Computed values

Formula & Space group & Case & Functional & Remark & Result & measured \\
\hline
ZnBe$_3$Te$_4$ & R3m & - & r2SCAN+rVV10 & - & net spin moment 0.00 μB/atom & - \\
Cs$_2$Pd$_2$Au & R$\bar{3}$m & - & r2SCAN meta-GGA & - & volume per atom 42.1 A^3/atom & - \\
Zr$_9$O$_2$N$_4$ & C2/m & - & GGA-PBEsol & - & volume per atom 14.2 A^3/atom & - \\
sodium metathioborate & R$\bar{3}$c & - & r2SCAN+rVV10 & - & volume per atom 19.9 A^3/atom & volume 20.65 Å³/atom (diffraction) \\
Be$_2$SeS & P$\bar{4}$m2 & - & r2SCAN+rVV10 & - & bulk modulus 90 GPa & - \\
α-Y$_2$TiO$_5$ & - & - & an optimally tuned hybrid (PBE-based, with a spin-orbit correction) & - & calculated direct–fundamental bandgap difference (optimally tuned hybrid functional) 0.13 eV & - \\
(001)-oriented Ruddlesden-Popper barium orthoplumbate surface & - & - & r2SCAN meta-GGA & - & specific surface energy 0.63 J/m^2 & - \\
Co3Sn2S2 & R-3m & - & r2SCAN meta-GGA & the magnetic order is undecided & maximum on-site magnetic moment 0.44 μ_B; μ_0M_s 0.11 T; absolute DOS spin polarization at E$_F$ 100 %; magnetic energy difference ΔE = E$_{other}$ − E$_{FM}$ (lowest-energy other order) 4 meV per magnetic atom & ordered moment 0.33 μB (rhombohedral shandite, single crystal, for Co, 10 K, SQUID hysteresis loop), saturation moment per atom 0.124 μB (shandite, single crystal) \\
Lu$_3$Ni$_8$Al & P6$_3$/mmc & - & r2SCAN meta-GGA & - & volume per atom 13.9 A^3/atom & - \\
SrSn$_3$S$_4$ & P2$_1$/m & non-spin-polarized & HSE06+D3 & - & calculated band gap 1.07 eV & - \\
AgInSeS & I2$_1$2$_1$2$_1$ & - & r2SCAN+rVV10 & - & theoretical density 5.37 g/cm^3; formation energy ΔE$_{cp}$ relative to the most competing phases 5 meV atom⁻¹; energy of cohesion 3.41 eV per atom & - \\
6H-Ba$_4$Ta$_2$O$_9$ & P6$_3$/m & - & r2SCAN+rVV10 & - & volume per atom 17.5 A^3/atom & volume 17.83 Å³/atom (diffraction) \\
Sr$_4$Zr$_4$O$_{11}$ & Pm & - & r2SCAN meta-GGA & - & E$_{form}$ -3.41 eV per atom & - \\
hexagonal ErInO$_3$ & - & - & r2SCAN+rVV10 & - & theoretical density 8.08 g/cm^3; formation energy ΔE$_{cp}$ relative to the most competing phases 14 meV atom⁻¹ & - \\
terbium cobaltite & Pnma & - & r2SCAN meta-GGA & - & theoretical density 8.60 g/cm^3; formation energy ΔE$_{cp}$ relative to the most competing phases -28 meV atom⁻¹ & - \\
(011)-oriented Hf$_3$PdN surface & Cmcm & - & r2SCAN meta-GGA & - & vacuum work function 3.73 eV & - \\
(010)-oriented ZnIn$_2$SnSb$_4$ surface & Pc & - & r2SCAN meta-GGA & on (010), next to In and Sb & r2SCAN final-state (FS) energy of H$_2$ split into neighbouring adsorbates 0.54 eV & - \\
Ti8C3N & P63mc & - & HSE06 hybrid DFT & - & calculated band gap 0.00 eV & - \\
wolframite-type magnesium molybdate & - & - & r2SCAN meta-GGA & - & volume per atom 10.9 A^3/atom & MgMoO4 (C2/m): volume 13.23 Å³/atom (293 K, diffraction) \\
(130)-oriented YHf$_4$N$_6$ surface & Cmcm & - & the study of adsorption in HSE06 (starting from r2SCAN's structures) & - & ΔE$_{ads}$(CO) at the HSE06 level -1.559 eV & - \\
TlGd$_7$Mo$_{12}$O$_{48}$ & Cm & - & r2SCAN meta-GGA & the magnetic order is undecided & maximum on-site magnetic moment 6.86 μ_B; μ_0M_s 0.07 T; magnetic energy difference ΔE = E$_{other}$ − E$_{FM}$ (lowest-energy other order) 0.0 meV per magnetic atom & - \\
(210)-oriented Zr$_5$Se$_4$ surface & I4/m & - & r2SCAN meta-GGA & - & vacuum work function 3.32 eV & - \\
Bi$_3$NbO$_7$ & C222$_1$ & point defect Na$_{\mathrm{i}}$ & r2SCAN, against HSE06's band edges & - & donor transition level below the conduction band minimum 0.06 eV; distance of the deepest charge transition level from the closer band edge 0.06 eV & - \\
Ba2PdH4 & Pnma & - & r2SCAN+rVV10 & - & calculated band gap 1.86 eV & - \\